Calculated properties

| crystal | space group | case | theory | remark | magnetization M [μB per atom] | measured |
|---|---|---|---|---|---|---|
| FeCoNiPt | Pmm2, No. 25 | periodic 1/1 multilayer | SCAN | - | 1.54 | Fe0.25Co0.25Ni0.25Pt0.25 (alloy, Fm-3m): saturation moment per atom 1.456 μB (50 K, isothermal magnetization curve) |
| TaVMo2Mn2Ge2 | P-4m2 | 2 + 2 superlattice | TM | doubtful | 0.48 | - |
| Fe2Co4AlGa | P4/mmm | 1 + 1 superlattice | PBEsol+SOC | - | 1.24 | - |
| FeNi4Pt | Amm2 | - | DFT (PBEsol) | - | 0.94 | - |